DFT results

SnGeSi2O8 (Pm) was studied in B3LYP, where its calculated direct gap Eg,dir equals 4.129 eV.

Measurements on GeO2 (P42/mnm) find a band gap of 4.68 eV (rutile). rutile germanium dioxide (Pnnm starting model) was studied in HSE06@PBE, where its calculated band gap equals 3.17 eV.

In experiments on MnFe2Ge (hexagonal DO19, P63/mmc), the saturation moment per atom is 1.255 μB (5 K, vibrating sample magnetometry). MnFe2Ge (Fm-3m) was studied in PBE (remark: not the ground state), where its magnetization M equals 0.75 μB/atom.

Ge2SSe (Pmn2_1, No. 31) (-3% (010) biaxial strain) was studied in rev-vdW-DF2, where its a equals 3.672 Å, its cell parameter along the b axis equals 21.82 Å, its unit-cell parameter c equals 4.233 Å, its crystal density equals 5.019 g/cm^3, its average nearest-neighbor distance ⟨dNN⟩ equals 2.491 Å and its shortest Ge nearest-neighbour distance equals 2.449 Å.